Compound	Symmetry	measured	Theory	Remark	Highest zone-center phonon [cm⁻¹]
Lu2W3O12	P-421m	-	r²SCANh	without LO-TO splitting	1033
Zr3SeS5	Pnma, no. 62	-	r²SCAN+rVV10	without LO-TO splitting	405
CaMoO4 (calcium molybdenum oxide)	I4_1/amd, no. 141	CaMoO4 (I41/a): highest zone-centre phonon = 877 cm⁻¹ (Raman spectroscopy)	HSE06 hybrid DFT	without LO-TO splitting	973
TiO2 (titanium oxide)	P321, no. 150	TiO2 (rutile, P42/mnm): highest zone-centre phonon = 826 cm⁻¹ (Raman)	HSE06 hybrid DFT	without LO-TO splitting	851
Li4Zr3S8	R-3m	-	r2SCAN meta-GGA	without LO-TO splitting	459
SrZn2O3 (strontium zinc oxide)	Imm2, no. 44	-	r2SCAN meta-GGA	without LO-TO splitting	636
NbV3O10	I4/mmm	-	r²SCAN+rVV10	without LO-TO splitting	1071
La2MgO4 (lanthanum magnesium oxide)	Cmce, no. 64	-	PBE0	without LO-TO splitting	676
Ti2ZnCdLa2O9	P2_1/c, no. 14	-	HSE06 hybrid DFT	without LO-TO splitting	761
CsLuHgTe3	Cmcm	-	HSEsol	without LO-TO splitting	159
Y3ScO6 (yttrium scandium oxide)	R-3, no. 148	-	r²SCAN0	without LO-TO splitting	656
AgTi6Nb3O20 (silver titanium niobium oxide)	C2, no. 5	-	HSE06 hybrid DFT	without LO-TO splitting	904
InTaO3F2	Pmma	-	HSE06 hybrid DFT	without LO-TO splitting	952
Ga2Mg2Ba2NaKSe8	P-4, no. 81	-	r2SCAN meta-GGA	without LO-TO splitting	324
K2Hf3O8	Pmmn, no. 59	-	r²SCAN0	without LO-TO splitting	993
ZnCdSi2As4	I-4, no. 82	-	r²SCANh	without LO-TO splitting	401